Computed values

r2SCAN predicts that silver aluminum titanium oxide (AgAlTi2O6) (space group C2/m, #12) has a mean atomic volume of 11 Å^3/atom. r2SCAN+rVV10 predicts that niobium nickel selenide (NbNi3Se5) (space group P21/m, #11) (spin polarisation off) has a mean atomic volume of 17 Å^3/atom. r2SCAN predicts that yttrium aluminum molybdenum nitride (YAlMoN4) (space group I222, #23) has a mean atomic volume of 13 Å^3/atom. r2SCAN+rVV10 gives hafnium telluride (Hf2Te5) (space group P-3m1, #164) a mean atomic volume of 31 Å^3/atom. r2SCAN predicts that intermetallic MnBe6Al2 (space group Imm2, #44) has a mean atomic volume of 10 Å^3/atom. r2SCAN predicts that C3O6Cl2 (space group R-3c, #167) has a mean atomic volume of 20 Å^3/atom. r2SCAN+rVV10 gives GeSb2Se6 (space group C2/m, #12) a mean atomic volume of 26 Å^3/atom. HSE06 gives magnesium molybdenum oxide (MgMo2O4) (space group Fd-3m, #227) a mean atomic volume of 12 Å^3/atom. r2SCAN+rVV10 gives Cd15Hg14Ag6Pd12S10 (space group P-4m2, #115) a mean atomic volume of 20 Å^3/atom. r2SCAN gives Ta6GeBi (space group F4132, #210) a mean atomic volume of 18 Å^3/atom. r2SCAN predicts that titanium zinc silicide (Ti2Zn3Si) (space group C2/m, #12) has a mean atomic volume of 15 Å^3/atom. HSE06 gives CuCrO2 (space group R-3m) a mean atomic volume of 11 Å^3/atom. Measurements on it find a volume of 10.91 Å³/atom (diffraction). r2SCAN gives ordered Ge0.25Si0.75O2 (space group P3221, #154) a mean atomic volume of 13 Å^3/atom. r2SCAN gives strontium tin germanide (Sr5Sn2Ge) (space group P4/mbm, #127) a mean atomic volume of 36 Å^3/atom. r2SCAN gives niobium iron boride (Nb7Fe6B8) (space group P6/m, #175) a mean atomic volume of 11 Å^3/atom. HSE06 predicts that BaSn(BO3)2 (space group R-3) has a mean atomic volume of 13 Å^3/atom. r2SCAN+rVV10 gives CuFeAsI (space group P4/nmm, #129) a mean atomic volume of 23 Å^3/atom. r2SCAN predicts that sodium beryllium antimonide (NaBeSb) (space group P4/nmm, #129) has a mean atomic volume of 21 Å^3/atom. When NaBeSb (P63/mmc) is measured, the volume is 23.10 Å³/atom (diffraction). r2SCAN gives tungsten rhenium boride (WReB2) (space group I41md, #109) a mean atomic volume of 10 Å^3/atom. r2SCAN predicts that Be2SiON2 (space group C2, #5) has a mean atomic volume of 8 Å^3/atom. r2SCAN predicts that Cu5C2S (space group I4/mmm) has a mean atomic volume of 13 Å^3/atom. r2SCAN+rVV10 predicts that SnGe2Sb (space group C2/m, #12) has a mean atomic volume of 26 Å^3/atom. r2SCAN predicts that AuAlWO6 (space group P-1) has a mean atomic volume of 12 Å^3/atom. r2SCAN predicts that intermetallic GdCo (space group I41/amd, #141) has a mean atomic volume of 21 Å^3/atom.